Calculated properties

RPBE run on β1-NiZn in P4/mmm, (110) surface, 11.3 Å film finished: workfunction = 4.36 eV
PBEsol run on SiWO₄ (100) surface in Cmmm, 6.4 Å film finished: mean NN distance = 1.826 angstrom, slab thickness d between the centres of the outermost atoms = 5.993 angstrom, minimum nearest-neighbour distance = 1.656 angstrom
PBE+D3 run on ordered Mg₀.₂₅Zn₀.₇₅O (112̄0) surface in P3m1, 6.5 Å film finished: computed Eg^dir = 1.817 eV; vs expt.: Mg0.25Zn0.75O (alloy, wurtzite, P63mc): band gap 3.8 eV (film, 300 K, optical absorption)
WC run on ordered Cd₀.₂₅Mg₀.₂₅Zn₀.₅Se in P4̄2m finished: formation energy from the elements = -0.75 eV atom⁻¹
PBE run on NbSiC₂ in P3m1, Ga_Si defect (site 1 of 3), 1 in 9 finished: DOS within ~0.4 eV of EF = 0.360 states/eV per atom
PBEsol run on double perovskite Ba₂LiOsO₆ (110) surface, 8.6 Å film finished: DOS within ~0.2 eV of EF = 0.482 states/eV per atom
PBEsol run on CoFe (112̄0) surface in P6̄m2, 4.9 Å film (remark: doubtful) finished: workfunction = 3.75 eV
LDA run on AlCu in P-6m2 finished: DOS within ~0.2 eV of EF = 0.243 states/eV per atom, mean Fermi velocity ⟨vF⟩ = 8.352 10⁵ m/s